Simulation summary

Calculations on LiRuIn2 (No. 225) with r²SCAN yield an atomic volume of 17 A^3/atom. In the lab, LiRuIn2 (Fm-3m) shows a volume of 16.69 Å³/atom (diffraction).
Calculations on monocalcium aluminate (No. 11) (+0.8% (001) biaxial strain) with PBEsol yield an atomic volume of 10 A^3/atom. Measurements on unstrained CaAl2O4 (P21/c) find a volume of 12.73 Å³/atom (diffraction).
With r²SCAN, we obtain for Na4H2O2BrCl (No. 6) (under uniaxial strain of -1% in the [010] direction) an atomic volume of 16 A^3/atom.
With rVV10, we obtain for In2Ga2S3Se (No. 156) (3 GPa) an atomic volume of 24 A^3/atom.
Calculations on PdAu (No. 166) with r²SCAN (remark: doubtful: two programs disagree under PBEsol) yield an atomic volume of 16 A^3/atom.
With PBEsol, we obtain for InAlPSb (No. 26) an atomic volume of 27 A^3/atom.
Calculations on magnesium oxide (No. 156) with AM05 yield an atomic volume of 12 A^3/atom. As measured, MgO (Fm-3m) has a volume of 9.31 Å³/atom (296 K, diffraction).
Calculations on strontium monosilicide (No. 62) with r2SCAN+rVV10 yield an atomic volume of 27 A^3/atom. When SrSi (Cmcm) is measured, the volume is 27.64 Å³/atom (diffraction).
With PBEsol, we obtain for Co2NiIn3 (P4/mmm) an atomic volume of 15 A^3/atom.
With TM, we obtain for RuIr3 (No. 47) an atomic volume of 14 A^3/atom.
With r2SCAN+D3(BJ)-ATM, we obtain for Al4BP5 (R3m) an atomic volume of 19 A^3/atom.
Calculations on Pb5S3Se2 (No. 166) (under uniaxial strain of -4.5% in the [0001] direction) with PBEsol yield an atomic volume of 26 A^3/atom.